First-principles data

At the r2SCAN+D3(BJ) level, Br1 I2 La1 (space group P2_1/m) shows a theoretical minimum vertical band gap of 2.733 eV.
According to RPA@r2SCAN, Ir2 Mo1 Ta1 (space group Pmmm) has an E_form of -0.48 eV atom⁻¹.
At the HSEsol level, Co2 Ge2 Zn1 (space group P-3m1) (remark: without LO-TO splitting) shows an ω_max(Γ) of 313 1/cm.
At the AM05 level, LiCo2Si (space group Fm-3m) (on the lattice of LiRh2Si) shows a net spin moment of 0.00 μ_B/atom.
At the HSE06+D3(BJ) level, S1 Se1 Te2 Zr2 (space group P3m1) shows a lowest zone-center optical phonon frequency (negative if imaginary) of 33.02 1/cm.
At the r2SCAN+D3(BJ) level, Pt3 S2 Sn2 (space group R-3m) shows an atomic volume of 20.0 Å^3/atom.
According to LC-ωPBE, As2 Na2 Th1 (space group P-3m1) (+1.2% biaxial strain in the (11-20) plane) has a theoretical band gap of 5.94 eV.
According to DFT (LDA), Ge1 Ni3 Si2 (space group P4mm) has an atomic volume of 12.3 Å^3/atom.
At the BEEF-vdW level, Ge1 Ni3 (space group P6_3/mmc) shows a DOS near EF (about ±0.2 eV) of 0.686 states/eV per atom.
According to PBEsol+DMFT, Hf2 Mo1 N6 Ti3 (space group P-3m1) has a largest local d moment surviving at long times in the paramagnet of 0.200 Bohr magnetons, a largest equal-time local magnetic moment of any d shell of 1.674 Bohr magnetons and a QP mass enhancement of 1.168.
According to SevenNet-0+D3(BJ) (machine-learned potential), Fe2 Os1 P8 Ru1 (space group C2/m) (+1% uniaxial strain along [001]) has an energy difference ΔE with respect to the unstrained lattice of 0.864 meV atom⁻¹ and a uniaxial stress σ (positive in tension) of 2.180 GPa.
According to MACE-MPA-0 (machine-learned potential), HgMg3STe3 (space group P3m1) has an elastic tensor component C44 of 12.27 GPa, a VRH Poisson's ratio of 0.337, a polycrystalline longitudinal elastic wave velocity vl of 3.509 km s⁻¹, an aggregate shear-wave velocity VS of 1.739 km s⁻¹ and an elastic Debye temperature θD of 182.7 K.
According to DFT-PBEsol, PtCu (space group P4/mmm) (on the lattice of PtPd) has a theoretical band gap of 0.00 eV.
According to DFT (LDA), Al1 As1 In1 Sb1 (space group P222_1) has a theoretical minimum vertical band gap of 0.165 eV.
According to DFT (r2SCAN), Ge2 Hf1 N8 Si3 (space group R-3m) (remark: doubtful: two programs disagree under PBEsol) has a κL along the c axis at 300 K of 14.92 W/mK and an average lattice thermal conductivity of the isotopically pure crystal at 300 K of 13.17 W/mK.
According to GFN1-xTB (tight binding), Al4 In3 P7 (space group R3m) (+3.6% uniaxial strain along [1-100]) has an atomic volume of 23.9 Å^3/atom.
At the DFT (r2SCAN) level, zirconium carbosulfide MAX phase shows an intrinsic resistivity at 300 K of 15.9 micro-ohm cm. As measured, Zr2CS (P63/mmc) has a resistivity of 176 μΩ cm (211 MAX phase, hexagonal, ceramic, 99.2% dense, 293.15 K, four-probe).
At the AM05 level, Ba1 Cl1 F5 Si1 (space group I4mm) shows a CBM effective mass of 0.53 m_e.
At the DFT-PBEsol level, InGaAl3P5 (space group R3m) shows a lowest zone-center optical phonon frequency (negative if imaginary) of 50.25 1/cm.
According to DFT-PBEsol, Co1 Ni1 W2 (space group Pmm2) (on the lattice of W2RuNi) has a lowest zone-center optical phonon frequency (negative if imaginary) of 62.72 1/cm.
According to DFT-PBEsol, TiSiO4 (titanium orthosilicate) (space group P2/c) has an atomic volume of 8.9 Å^3/atom.
At the hybrid DFT (HSE06) level, Hf2 N1 Sn1 (space group P6_3/mmc) (on the lattice of Ti2SnN) shows a DOS near EF (about ±0.2 eV) of 0.280 states/eV per atom.
According to DFT (LDA), Ga2 Se1 Te2 (space group Imm2) has an aggregate shear-wave velocity VS of 1.889 km s⁻¹ and an elastic Debye temperature θD of 204.9 K.
At the DFT (LDA) level, Bi3 Sc1 Se4 Te2 (space group Cm) shows a theoretical band gap of 0.61 eV.